ordered Al0.25In0.75P (P-43m), uniaxially strained by +2% along [110] | PBEsol (remark: doubtful) | static dielectric constant κ: 13.2
Ge4N4OS (Cm) | LDA | d_min(O–first shell): 1.758 angstrom | distance from oxygen to the furthest atom in its first coordination sphere: 1.758 angstrom
Mg3SSeTe (P3m1), uniaxially strained by -1% along [11-20] | PBE | mean atomic volume: 27.7 A^3/atom
Tl2BC2 (I4/mmm) | PBE | mean atomic volume: 16.1 A^3/atom
SnNiBr6 (R3) | LDA | effective mass of electrons: 1.69 m0
NiTiSi2 (Pmn2_1), +1.6% equibiaxial strain in (001), other strain components zero | CHGNet 0.3.0 (machine-learned potential) (remark: doubtful: it relaxed to a cell whose proportions differ from the given one's by over 8%) | E_strain: 6.184 meV atom⁻¹ | average in-plane normal stress (+ tensile, − compressive): 4.285 GPa
TiSiC2 (P3m1), +3% biaxial strain in the (0001) plane, other dimensions held | PBEsol | average distance from each atom to its closest neighbor: 1.966 angstrom | d_min(C–first shell): 1.913 angstrom | distance from carbon to the furthest atom in its first coordination sphere: 2.095 angstrom
ordered Zr0.5Ti0.5Si (Pmmm), at 6 GPa | LDA (remark: doubtful: the k-mesh, or the interpolation on it, may be too coarse) | D(E) averaged from about 0.2 eV below to about 0.2 eV above EF: 0.487 states/eV per atom | Fermi velocity averaged over the Fermi surface: 5.034 10⁵ m/s
NiCdAg3Se4 (P-43m), AFM stacking of FM (110) layers | PBEsol | total magnetic moment per atom: 0.00 μB per atom
PtTe2, sheet | HSE06@PBE | CBM depth below vacuum: 3.96 eV
ZrGeO4 (Cmmm) | r²SCAN | formation energy per atom: -2.71 eV per atom
B2NP (P-6m2) | MACE-MPA-0+D3(BJ) (machine-learned potential) (remark: doubtful: it relaxed to a cell whose proportions differ from the given one's by over 8%) | mean atomic volume: 11.6 A^3/atom
cubic FeBaO3 (Pm-3m), +1% isotropic strain within the (001) plane | PBEsol | total magnetic moment per atom: 0.71 μB per atom [experimental value: unstrained FeBaO3 (cubic perovskite, Pm-3m): saturation moment per atom 0.7 μB (powder, in a saturating field, magnetisation)]
LuLi2Cl5 (I4/m) | HSE06@PBE | calculated E_gap: 6.45 eV
rock salt YTe (Fm-3m) | PBE | D(E) averaged from about 0.2 eV below to about 0.2 eV above EF: 0.606 states/eV per atom | Fermi velocity averaged over the Fermi surface: 7.551 10⁵ m/s | modulus of rigidity (Hill average): 22.00 GPa | E_VRH: 59.05 GPa | total-energy difference E − E_P-6m2: -12.32 meV atom⁻¹
ordered Sn0.5Si0.5O2 (P2), -1.2% isotropic strain within the (100) plane | PBEsol (remark: doubtful) | directional harmonic mean hole mass ⟨1/mh*⟩⁻¹: 6.099 m0
Hf3C2N (C2/m), +0.75% isotropic strain within the (010) plane | PBEsol | mean atomic volume: 12.1 A^3/atom
MnPTe3 (C2) | r²SCAN | total magnetic moment per atom: 0.01 μB per atom
SnGeO4 (P-421m) | PBE (remark: doubtful) | mean electronic dielectric constant ε∞: 4.856 | zero-frequency electronic refractive index (directional average): 2.204
HgCd2F6 (P-3m1), -3% isotropic strain within the (0001) plane | HSE06@PBE | calculated smallest valence-to-conduction band gap at the same k-point: 3.816 eV
CuNi3In2 (P-6m2) | r²SCAN | D(E) averaged from about 0.2 eV below to about 0.2 eV above EF: 0.467 states/eV per atom
ordered Sn0.3Ge0.4Si0.3 (Cm), -1% isotropic strain within the (001) plane | PBEsol | calculated E_gap: 0.00 eV
ZnSnGe2O4 (I4mm) | rev-vdW-DF2 | mean atomic volume: 14.9 A^3/atom
AlBN2 (P-6m2) | GW (G0W0@PBE) | calculated smallest valence-to-conduction band gap at the same k-point: 4.471 eV
InAlO3 (R3c), +2% uniaxial strain along [1-100] | PBE | calculated E_gap: 2.44 eV
SnBaP2O8 (C2/m), +2.4% [001] uniaxial strain, lateral dimensions fixed | PBEsol | effective mass of electrons: 0.65 m0
TiVSi2 (P2_1/m) | SCAN | D(E) averaged from about 0.2 eV below to about 0.2 eV above EF: 0.618 states/eV per atom
Zn2Cd2SeTe3 (R3m), -1.2% biaxial strain in the (0001) plane | PBE | mean atomic volume: 30.7 A^3/atom
NbLiO3 (R-3), in the unit cell of LiAsO3 | PBE | effective mass of electrons: 1.40 m0
Zr2TiY (P3m1), -1% isotropic strain within the (0001) plane | PBE | D(E) averaged from about 0.4 eV below to about 0.4 eV above EF: 1.303 states/eV per atom | E_strain: 1.885 meV atom⁻¹ | average in-plane normal stress (+ tensile, − compressive): -1.330 GPa
Mg3ZnSi2O8 (Pmc21) | rigid-ion Morse (force field) | modulus of rigidity (Hill average): 54.80 GPa | E_VRH: 143.2 GPa | Poisson's ratio (Voigt–Reuss–Hill average): 0.307 | aggregate compressional wave velocity VP: 7.339 km/s | polycrystalline transverse sound velocity: 3.875 km/s | Debye temperature derived from elastic moduli: 589.4 K
As, 2D sheet, uniaxially strained in-plane by +1%, normal to a shortest lattice vector | PBEsol | in-plane transverse strain: -0.446 %